Calculated properties

GFN1-xTB (tight binding) predicts that ordered Zr0.2Ti0.8N (I4/m) (-1.5% axial strain in the [100] direction) has an E_strain of 2.014 meV atom⁻¹ and an applied uniaxial stress (σ > 0 for tension) of -4.777 GPa.
PW91 predicts that scheelite-type zirconium orthosilicate has a volume of 10.1 A^3/atom. In experiments on it, the volume is 10.09 Å³/atom (diffraction).
GFN1-xTB (tight binding) gives Ga5AlN6 (R3) a C44 of 41.69 GPa, a Voigt-Reuss-Hill Poisson ratio ν_VRH of 0.274, an empirically predicted hardness HV of 7.852 GPa, a longitudinal wave velocity of the polycrystalline aggregate of 5.808 km/s, a transverse sound velocity vt of the polycrystalline aggregate of 3.241 km/s and a ΘD (elastic) of 458.7 K.
PBE+D3 predicts that a sheet of SnMgO2 (+1.5% uniaxial strain along a shortest lattice vector) has a computed minimum direct band gap of 3.142 eV.
HSEsol gives NiWO4 (P2/c) (+1.5% uniaxial strain along [001]) a magnetic moment of 0.33 Bohr magnetons per atom.
PBE predicts that cubic potassium niobium oxide ((110) plane strained biaxially by -2.25%) has a density of 4.726 g cm⁻³, a mean nearest-neighbour distance of 2.146 Å, a minimum first-shell coordination distance d_min of Nb of 1.967 Å, a d_max from Nb to its first coordination shell of 2.005 Å and a strain component in the direction normal to (110) of 1.506 %. In the lab, unstrained KNbO3 (cubic perovskite, Pm-3m) shows a density of 4.634 g/cm³ (calculated from crystal structure).
PBEsol+SOC predicts that Au3Bi (Fm-3m) (remark: without LO-TO splitting) has a highest optical phonon frequency at Γ of 82 1/cm.
PBEsol gives Li2H2SeO5 (P2_1) (-1.6% axial strain in the [001] direction) an E_strain of 0.465 meV atom⁻¹ and an applied uniaxial stress (σ > 0 for tension) of -0.600 GPa.
PBE gives 2H delafossite copper(I) gallium oxide a volume of 11.6 A^3/atom. In the lab, CuGaO2 (R-3m) shows a volume of 11.32 Å³/atom (diffraction).
PBE predicts that Ca2Ni3Si2 (Pmma) has a volume of 17.4 A^3/atom.
rSCAN predicts that SrAl2ZrO6 (I-42m) has an electron effective mass m* of 1.28 m_e.
PET-MAD-S 1.6 (machine-learned potential) gives ThMoB4 (Cmmm) an E_f of -0.66 eV/atom.